Calculated properties

Within DFT-r2SCAN, TiTaB₄ in P6/mmm, No. 191 is found to have a formation energy of -0.9 eV atom⁻¹.

WZnAl₂ in I4/mmm, No. 139 was studied in DFT-r2SCAN, where its modulus of rigidity equals 120 GPa and its modulus of elasticity equals 290 GPa.

Within derived from HSE06, and from the study of self-trapping (r2SCAN, with the carrier's self-interaction removed), with any spin-orbit correction, SnNb₂O₆ in C2/c, No. 15 is found to have a computed electron polaron level relative to the valence band maximum, with any spin-orbit correction to E_g of 1.59 eV.

Within DFT-r2SCAN, Dy₃GaO₆ in Cmc2₁, No. 36 is found to have a formation energy of -3.5 eV atom⁻¹.

Within DFT-r2SCAN, YSc₃Ni₄ in R3̄m, No. 166 is found to have an incompressibility of 95 GPa.

The (221) surface of Zr4GaP in P4/mcc was studied in r2SCAN+rVV10, where its surface energy γ equals 2.3 J/m2.

Within revTPSS, BaAu₅ in P6/mmm, No. 191 is found to have an atomic volume of 22 Å³/atom. Experimentally, it has a volume of 21.23 Å³/atom (diffraction).

Pb₅Bi₂S₈(0001) surface in P3̄m1, No. 164 was studied in r2SCAN+rVV10, where its IP equals 5.9 eV.

Within r2SCAN+rVV10, In₂CrTe₄ in P3̄m1, No. 164 is found to have an atomic volume of 33 Å³/atom.

Within DFT-r2SCAN, Y₂MoO₃(SeO₃)₃ in P1̄, No. 2 is found to have an incompressibility of 82 GPa.

A C interstitial defect (Cᵢ) in Ba₂ZnO₃ in C2/c, No. 15 was studied in r2SCAN, against HSE06's band edges, where its donor ionisation energy (E_C − E_D) equals 1.89 eV, its acceptor transition level relative to the valence band maximum equals 3.02 eV and its trap depth of the deepest defect level, relative to the nearest band edge equals 1.89 eV.

ordered MoTe₀.₅Se₁.₅ in P2₁/m, No. 11 was studied in r2SCAN+rVV10, where its calculated density equals 6.99 g/cm³, its decomposition energy ΔE_d (compound minus competing phases) equals 14 meV per atom and its cohesive energy per atom equals 4.40 eV atom⁻¹.

SrSn₂O₃ in Pcca, No. 54 was studied in DFT-HSE06, where its computed VBM–CBM gap equals 2.8 eV.

Within DFT-r2SCAN, benitoite-type KMgP₃O₉ is found to have an incompressibility of 64 GPa.

Cu₂ZnSnTe₂Se₂ in P1, No. 1 was studied in DFT-HSE06, where its computed minimum direct band gap equals 0.73 eV and its bandgap calculated with spin–orbit coupling (SOC) equals 0.59 eV.

Within DFT-r2SCAN, La₃Zn₃Al₂ in Cmcm, No. 63 is found to have a magnetization M of 0.0 μB/atom.

PuTa₂Ru₃ in P4/mmm, No. 123 was studied in DFT-r2SCAN, where its magnetization M equals 0.0 μB/atom.

Within r2SCAN, harmonic, cubic perovskite SrGeO₃ is found to have a frequency of the lowest-lying optic mode at the Brillouin-zone centre (r²SCAN, imaginary taken as negative) of 181 cm^-1, a highest zone-centre mode frequency from r²SCAN, neglecting LO–TO splitting of 615 cm^-1, a lowest phonon frequency at cell-doubling wave vectors from r2SCAN (negative values denote imaginary modes) of 41 cm^-1, a r2SCAN most negative phonon frequency (0 if no imaginary modes) of 0 cm^-1, an upper limit of the r2SCAN phonon spectrum of 814 cm^-1 and an average phonon frequency ⟨ω⟩ calculated with r2SCAN of 332 cm^-1.

Pd₆Au₂Al in C2/m, No. 12 was studied in DFT-r2SCAN, where its computed VBM–CBM gap equals 0.0 eV.

K₄Hf₅O₁₂ in P3̄m1, No. 164 was studied in r2SCAN+rVV10, where its calculated density equals 6.91 g/cm³, its decomposition energy ΔE_d (compound minus competing phases) equals -22 meV per atom and its cohesive energy per atom equals 6.68 eV atom⁻¹.

Within DFT-r2SCAN, Cr3MnGa2 in P4mm is found to have a calculated density of 6.93 g/cm³, a decomposition energy ΔE_d (compound minus competing phases) of 39 meV per atom, a cohesive energy per atom of 3.31 eV atom⁻¹ and a density of states at the Fermi level of 0.54 per eV per atom.

Within DFT-r2SCAN, Y₂Cu₂Sn in P4/mbm, No. 127 is found to have an average vacancy-set energy of 1.38 eV.

Within DFT (LDA), Mo₅Cr₄(321) surface in I4/mmm, No. 139 (spin polarization neglected) is found to have a surface energy γ of 3.4 J/m2.

Within DFT-r2SCAN, Na5AuO3 in C2/m is found to have a calculated density of 4.39 g/cm³, a decomposition energy ΔE_d (compound minus competing phases) of 24 meV per atom and a cohesive energy per atom of 3.15 eV atom⁻¹.

In on Si's site in MgCdSi2P4 in I-4 was studied in the study of a defect (r2SCAN, against HSE06's band edges), where its ΔE_f of the defect at midgap under optimal growth conditions for its formation equals 0.91 eV and its formation energy of the defect on its preferred site (Fermi level at midgap, most favourable chemical potentials) equals 0.90 eV.

The (001) surface of Th3Cu4P4O2 in I4/mmm was studied in DFT-r2SCAN, where its surface energy γ equals 1.2 J/m2.

Within DFT-r2SCAN, La₅Os₂O₁₂ in C2/m, No. 12 is found to have a magnetization M of 0.0 μB/atom.

Zr3O2 in R-3c was studied in DFT-PBEsol, where its calculated density equals 7.25 g/cm³, its decomposition energy ΔE_d (compound minus competing phases) equals 47 meV per atom and its density of states at the Fermi level equals 0.19 per eV per atom.

Pt₂ZnAl in P4/mmm, No. 123 was studied in DFT-r2SCAN, where its calculated density equals 14.05 g/cm³, its decomposition energy ΔE_d (compound minus competing phases) equals 16 meV per atom, its cohesive energy per atom equals 4.97 eV atom⁻¹ and its density of states at the Fermi level equals 0.22 per eV per atom.

Hf₄NbN₅ in I4/m, No. 87 was studied in DFT-r2SCAN, where its Wulff shape elongation equals 1, its equilibrium morphology flatness equals 1.02, its mean specific surface energy of the Wulff polyhedron equals 1.596 J/m2, its energy of formation for a particle 5 nanometres in size equals -1.585 eV atom⁻¹ and its equilibrium crystal shape (ECS) sphericity Ψ equals 0.81.

Within r2SCAN+rVV10, Y₄CuTe₃ in Cmmm, No. 65 is found to have a formation energy of -1.2 eV atom⁻¹.

BaCuSi in P6₃/mmc, No. 194 was studied in DFT-r2SCAN, where its formation energy equals -0.3 eV atom⁻¹.